{"formula": "(10-12)-oriented GaCuFe surface", "sg": "No. 194", "xc": "DFT-r2SCAN", "surface energy per unit area [J/m^2]": 1.53}
{"formula": "PtGeO3", "sg": "Pm", "xc": "DFT-r2SCAN", "atomic volume [Å3/atom]": 10.4}
{"formula": "TaFeSi", "sg": "Ama2", "xc": "DFT-r2SCAN", "maximum magnetic moment on an individual atom [Bohr magnetons]": 1.68, "saturation magnetisation μ_0M_s [T]": 0.00, "unsigned degree of spin polarisation at EF [%]": 0.00, "energy of the lowest non-ferromagnetic order relative to the ferromagnetic state [meV per magnetic atom]": -17}
{"formula": "Zn2CuCoMgAs3", "sg": "No. 164", "xc": "r²SCAN+rVV10", "magnetic moment per atom [μB per atom]": 0.00}
{"formula": "BiMnO3", "sg": "C2/c", "xc": "DFT-HSE06", "heat of formation [eV/atom]": -1.45}
{"formula": "Co2As2O7", "sg": "P3", "xc": "r²SCAN+U", "calculated energy gap [eV]": 1.24}
{"formula": "Hf5Ti2B2", "sg": "P21", "xc": "DFT-r2SCAN", "heat of formation [eV/atom]": -0.32}
{"formula": "GaAuCaO4", "sg": "No. 33", "xc": "DFT-r2SCAN", "magnetic moment per atom [μB per atom]": 0.00}
{"formula": "scandium monoboride", "sg": "No. 187", "xc": "DFT-r2SCAN", "atomic volume [Å3/atom]": 13.6}
{"formula": "Ga4FeNaO8", "sg": "No. 6", "xc": "r²SCAN+U", "calculated energy gap [eV]": 2.73}
{"formula": "Cs2RbK6P3", "sg": "P-3m1", "case": "(10-13) surface", "xc": "DFT-r2SCAN", "surface energy per unit area [J/m^2]": 0.26}
{"formula": "Sc4FeSbO10", "sg": "No. 6", "xc": "r²SCAN+U", "maximum magnetic moment on an individual atom [Bohr magnetons]": 3.88, "saturation magnetisation μ_0M_s [T]": 0.00, "energy of the lowest non-ferromagnetic order relative to the ferromagnetic state [meV per magnetic atom]": -151}
{"formula": "Al13Fe9Ge2", "sg": "No. 12", "xc": "DFT-r2SCAN", "shear elastic modulus [GPa]": 106, "Young's modulus E [GPa]": 248}
{"formula": "WFeCl6", "sg": "No. 162", "xc": "r²SCAN+U+rVV10", "atomic volume [Å3/atom]": 24.5}
{"formula": "BiCuNi2O6", "sg": "Pnnm", "xc": "r²SCAN+U+rVV10", "atomic volume [Å3/atom]": 10.7}
{"formula": "Sn4Mn9Nb5TiGe", "sg": "No. 82", "xc": "DFT-r2SCAN", "atomic volume [Å3/atom]": 16.3}
{"formula": "kesterite ZnAg2SiS4", "xc": "HSE06 with spin-orbit coupling", "calculated energy gap [eV]": 2.82, "lab value": "ZnAg2SiS4 (Pc): optical gap 3.28 eV (at an unstated temperature, by diffuse reflectance spectroscopy)"}
{"formula": "Co2MgBaN2", "sg": "No. 132", "xc": "DFT-r2SCAN", "magnetic moment per atom [μB per atom]": 0.00}
{"formula": "Ba2CuInS4", "sg": "P21/m", "xc": "DFT-r2SCAN", "heat of formation [eV/atom]": -1.52}
{"formula": "Sc3CuO5", "sg": "No. 11", "xc": "DFT-r2SCAN", "atomic volume [Å3/atom]": 11.5}
{"formula": "Rb2Ni(SO4)2·6H2O", "sg": "No. 14", "xc": "DFT-r2SCAN", "K0 [GPa]": 29}
{"formula": "LiCsF2", "sg": "No. 140", "xc": "DFT-r2SCAN", "atomic volume [Å3/atom]": 19.6, "lab value": "LiCsF2 (C2/c): volume 17.88 Å³/atom (diffraction)"}
{"formula": "TiNi2Si2Bi", "sg": "No. 31", "xc": "DFT-r2SCAN", "atomic volume [Å3/atom]": 16.4}
{"formula": "Pt3NiCoMo2", "sg": "No. 194", "xc": "DFT-r2SCAN", "density [g/cm^3]": 14.55, "signed distance to the hull of all other phases (positive above) [meV atom⁻¹]": 250, "energy of cohesion [eV/atom]": 5.41, "electronic density of states at the Fermi level N(EF) [per eV per atom]": 0.60}